DFT results

PET-MAD-S 1.6 (machine-learned potential) gives In$_{4}$Al$_{2}$N$_{5}$P (space group P3m1, trigonal) a volume of 15.3 Å³/atom.
r2SCAN gives IrPdCuGa (space group F$\bar{4}$3m, cubic) (at 5 GPa) a density of states within about 0.2 eV of the Fermi level of 0.329 states/eV per atom and a mean Fermi velocity of 6.002 10⁵ m/s.
vdW-DF3-opt1 predicts that CsK$_{2}$InCl$_{6}$ (space group R$\bar{3}$, rhombohedral) has a mean electron effective mass of 0.70 m_e.
WC gives MgIrCu2 (space group P4/mmm) a computed band gap of 0.00 eV.
PBEsol gives LaInO3 (space group P63/mmc) (at 8 GPa) a volume of 14.7 Å³/atom. As measured, LaInO3 (Pnma) at ambient pressure has a volume of 13.97 Å³/atom (295 K, diffraction).
r2SCAN predicts that LaGaSeS (space group Pm, monoclinic) has a computed band gap of 0.91 eV.
EAM (force field) gives γ′-Ni3Al (space group Pm-3m) (-1% uniaxial strain along [001]) a volume of 11.0 Å³/atom.
r2SCAN predicts that L10 AgPd (1 + 1 superlattice) has a resistivity times mean free path, ρλ (along c) of 12.61 10⁻¹⁶ Ω m².
PET-OMAD-S (machine-learned potential) predicts that TiAgAl (space group Immm, orthorhombic) has a bulk modulus of 110 GPa.
PBEsol gives InGaAlSb$_{3}$ (space group Cc, monoclinic) a lowest optical phonon at the zone centre (negative if imaginary) of 37.38 cm⁻¹.
PBEsol gives InAl$_{2}$As$_{3}$ (space group Imm2, orthorhombic) a lowest optical phonon at the zone centre (negative if imaginary) of 64.90 cm⁻¹, a mean lattice thermal conductivity at 300 K of 20.44 W/(m K) and a mean lattice thermal conductivity at 300 K with a single isotope of each element of 20.48 W/(m K).
evGW0@r2SCAN predicts that wolframite-type ScNbO$_{4}$ (space group P2/c, monoclinic) has a computed smallest direct gap of 5.618 eV. Experiment gives it a band gap of 4.8 eV (monoclinic wolframite-type, powder, UV-vis diffuse reflectance).